Ba2Sr2IrRhO8 [Amm2]
functional: DFT (PBEsol)
density: 7.275 g/cm³
mean distance to the nearest neighbour: 2.148 Å
lattice constant a: 5.561 Å
lattice constant b: 5.561 Å
lattice constant c: 12.88 Å
mean distance from Ir to its 6 nearest neighbours: 1.994 Å

rock salt columbium carbide (001) surface [Fm-3m, no. 225], 8.9 Å thick film
functional: optB88-vdW
density of states within about 0.2 eV of the Fermi level: 0.385 states/eV per atom

BN [Fmm2], sheet, 5 layers
functional: rev-vdW-DF2
cleavage energy: 0.32 J/m²

Cd2Zn2SnGeO8 [Pmm2]
functional: PBE+D3(BJ)
energy of mixing from CdZnSnO4 and CdZnGeO4 in the Pmma structure: 7.643 meV/atom

Tl6TaNbS4Se4 [Cmm2]
functional: MACE-MPA-0 (machine-learned potential)
remark: doubtful: it relaxed to a cell whose proportions differ from the given one's by over 8%
energy of formation: -0.65 eV per atom

InGaAs2 [Cm, no. 8]
functional: DFT (PBEsol)
volume: 25.5 Å³ per atom

Ge2N2O [Cc]
functional: DFT (PBEsol)
volume: 13.3 Å³ per atom
lab value: Ge2N2O (Cmc21): volume 13.68 Å³/atom (diffraction)

TiSSe [P3m1, no. 156], atomically thin sheet, 5-layer
functional: DFT-LDA
remark: doubtful
work function: 5.70 eV